First-principles data

scandium indium gallium oxide (ScInGa2O6) (space group No. 146)
functional: DFT-r2SCAN
cell volume per atom: 11 Å3/atom

TiRuSi (space group Pnma)
functional: PET-OMAD-S (machine-learned potential)
cell volume per atom: 14 Å3/atom
expt.: TiRuSi (Ima2): volume 14.16 Å³/atom (diffraction)

delta′-Ti2N (space group No. 141)
functional: DFT-PBEsol
cell volume per atom: 12 Å3/atom
expt.: volume 12.58 Å³/atom (diffraction)

CrMoN2 (space group Pmm2)
functional: PET-OMat-S (machine-learned potential)
cell volume per atom: 9 Å3/atom

indium gold oxide (InAu3O2) (space group No. 166)
functional: SevenNet-l3i5 (machine-learned potential)
cell volume per atom: 18 Å3/atom

β-GaS (space group No. 194)
functional: PBE+D4
cell volume per atom: 21 Å3/atom
expt.: volume 21.57 Å³/atom (diffraction)

ordered PbS0.5Se0.5 (space group No. 166)
functional: DFT-PBE
cell volume per atom: 29 Å3/atom

copper hafnium phosphide (Cu2HfP2) (space group No. 164)
functional: DFT-PBEsol
cell volume per atom: 15 Å3/atom

Co-Ni compound CoNi6 (space group No. 12)
functional: PET-OMat-S (machine-learned potential)
cell volume per atom: 11 Å3/atom

T′-La2CuO4 (space group No. 139)
functional: DFT-PBE
cell volume per atom: 15 Å3/atom
expt.: La2CuO4 (Cmce): volume 13.63 Å³/atom (diffraction)

Sr2Hf2Pb2Bi (space group Cc)
functional: AM05
cell volume per atom: 30 Å3/atom

Mg3ZnSe4 (space group Pm-3m)
functional: optB88-vdW
cell volume per atom: 21 Å3/atom

tantalum tungsten platinum germanide (Ta2WPtGe4) (space group No. 6)
functional: DFT-PBE
cell volume per atom: 16 Å3/atom

Sc2In2AlN5 (space group C2/m)
functional: DFT-r2SCAN
cell volume per atom: 11 Å3/atom

Lu2VAsS8 (space group No. 119)
functional: DFT-r2SCAN
cell volume per atom: 24 Å3/atom

cobalt molybdenum germanide (CoMoGe2) (space group No. 4)
functional: PET-OMat-S (machine-learned potential)
cell volume per atom: 14 Å3/atom